Calculated properties

PBEsol+DMFT gives ZrTi2Te4 (C2/m) a largest persistent d-electron local moment in the paramagnet of 0.444 Bohr magnetons, a maximum instantaneous local moment of a d shell of 1.701 Bohr magnetons and a ratio of the quasiparticle effective mass to the band mass of 1.346. HISS gives monoclinic VNbSb₄ (#8) a DOS within ~0.4 eV of EF of 0.149 states/eV per atom. r2SCAN gives orthorhombic Ir₆Hf₃Sc₂Y (#71) a mass density of 14.78 g cm⁻³, a ⟨dNN⟩ of 2.786 Å, a cell parameter a of 4.468 Å, a unit-cell edge length b of 7.015 Å, a cell length c of 13.39 Å and an average bond length from Sc to its 14 closest atoms of 3.007 Å. HSE06 gives C substituting for N (site 1 of 4) in TiNbW4N6 (Pmm2) (1 in 12) a DOS within ~0.4 eV of EF of 0.315 states/eV per atom. r2SCAN predicts that orthorhombic AgMgSr (#62) has a cell parameter a of 7.761 Å, a unit-cell edge length b of 4.772 Å, a cell length c of 8.996 Å, a mass density of 4.382 g cm⁻³, a ⟨dNN⟩ of 2.997 Å and a shortest interatomic contact of 2.852 Å. HSE06 predicts that a neutral Pd vacancy (V_Pd) (12-fold site) in hexagonal Cu₂Pd₆Ge (#189) (27-atom cell, chemical potentials of the pure elements) (remark: doubtful: it includes the strain energy of another functional's geometry) has a ΔEf of 1.49 eV. MS1 gives orthorhombic CrLi₅Cl₈ (#65) a computed max. energy gap near EF of 3.230 eV and a computed energy separation between the highest filled and lowest empty states of 3.230 eV. r²SCAN+SOC predicts that orthorhombic In₂PdZr (#63) has a DOS within ~0.2 eV of EF of 0.548 states/eV per atom. r²SCAN+D3(BJ) gives ε-GaSe a cell parameter a of 3.757 Å and a cell length c of 16.07 Å. In experiments on it, a = 3.743, c = 15.919 Å (diffraction). PBEsol+DMFT gives fct PtCo a largest persistent d-electron local moment in the paramagnet of 1.401 Bohr magnetons and a maximum instantaneous local moment of a d shell of 1.847 Bohr magnetons. r2SCAN gives tetragonal Ag₄Au₅Pt (#123) (remark: doubtful) a DOS within ~0.4 eV of EF of 0.347 states/eV per atom. AM05 predicts that a Sb dopant on a Ge site (Sb_Ge) (site 1 of 4) in tetragonal Sn₂Si₅Ge₇ (#119) (1 out of 14) has a computed energy separation between the highest filled and lowest empty states of 0.000 eV.